InBO3 [P-62c]
functional: G0W0 with spin-orbit coupling
computed energy gap: 4.51 eV
expt.: InBO3 (R-3c): band gap = 5.4 eV (powder)

tetragonal Si39C41 [I-4m2, No. 119]
functional: r2SCAN
computed energy gap: 0.57 eV

orthorhombic Zn5In4As4Te5 [Imm2, No. 44]
functional: G0W0 with spin-orbit coupling
computed energy gap: 1.23 eV

orthorhombic Mg(NH2)F [Pmm2, No. 25]
functional: r2SCAN
computed energy gap: 4.12 eV

Cs8(N3)7(OH) [Pmm2]
functional: HSE06
computed energy gap: 4.85 eV

monoclinic ordered Hf0.5Zr0.5O2 [P21/c, No. 14]
functional: r²SCAN+rVV10
computed energy gap: 4.28 eV

triclinic Cs16K2Ti4O17 [P-1, No. 2]
functional: HSE06
computed energy gap: 2.25 eV

α-aluminium oxide [R-3c, No. 167]
functional: HSE06
computed energy gap: 8.10 eV
expt.: band gap = 8.8 eV (α, direct)

Föppl-structure dilithium peroxide
functional: HSE06
computed energy gap: 4.44 eV
expt.: optical gap = 3.0 eV (powder, 295 K, UV/Vis diffuse reflectance)

orthorhombic Zn4PS2Br [Pmn21, No. 31]
functional: HSE06
computed energy gap: 2.85 eV

hexagonal ordered In0.25Al0.75S [P63/mmc, No. 194]
functional: an optimally tuned hybrid with spin-orbit coupling
computed energy gap: 2.71 eV

cubic CdSc2Se4 [Fd-3m, No. 227]
functional: DD-r²SCANH with spin-orbit coupling
computed energy gap: 1.46 eV

SrGaSbO [Pnma]
functional: HSE06
computed energy gap: 1.69 eV

triclinic B9C2N9 [P1, No. 1]
functional: r²SCAN+rVV10
computed energy gap: 1.99 eV

orthorhombic HfTa2C2 [Immm, No. 71]
functional: r2SCAN
computed energy gap: 0.00 eV

tetragonal MgTe (magnesium telluride) [P42/mnm, No. 136]
functional: HSE06
computed energy gap: 3.32 eV
expt.: MgTe (phase not stated): band gap = 3.49 eV

Ca3Mg3Te2O12 [Ia-3d]
functional: HSE06
computed energy gap: 5.07 eV

hexagonal EuTa7O19 [P6322, No. 182]
functional: HSE06
computed energy gap: 2.77 eV

full-Heusler Ru2VGe
functional: r2SCAN
computed energy gap: 0.00 eV

cubic TiFeRuSi [F-43m, No. 216]
functional: HSE06
computed energy gap: 1.37 eV

tetragonal Li2Mg3Ge2Se8 [P-4, No. 81]
functional: HSE06
computed energy gap: 2.65 eV

monoclinic Na2PbS2 [C2/c, No. 15]
functional: HSE06
computed energy gap: 2.56 eV

hexagonal LiCu3AlSbO6 [P-6c2, No. 188]
functional: HSE06
computed energy gap: 2.45 eV

Pt7Ge [I4mm]
functional: r2SCAN
computed energy gap: 0.00 eV

tetragonal CuMgBeInTe4 [I-4, No. 82]
functional: HSE06
computed energy gap: 1.90 eV

Li3GdNb20O32 [P1]
functional: HSE06
computed energy gap: 0.35 eV

trigonal InGaTeO6 [P321, No. 150]
functional: HSE06
computed energy gap: 3.55 eV

La3SbS6 [P63]
functional: HSE06
computed energy gap: 2.62 eV

triclinic Hf8O15F2 [P-1, No. 2]
functional: HSE06
computed energy gap: 5.76 eV

monoclinic Ba2PaSb3 [C2/m, No. 12]
functional: DD-r²SCANH with spin-orbit coupling
computed energy gap: 1.04 eV

tetragonal CsPb [I41/acd, No. 142]
functional: HSE06
computed energy gap: 0.76 eV

trigonal Ti2FeCo3GaGe [P3m1, No. 156]
functional: r2SCAN
computed energy gap: 0.00 eV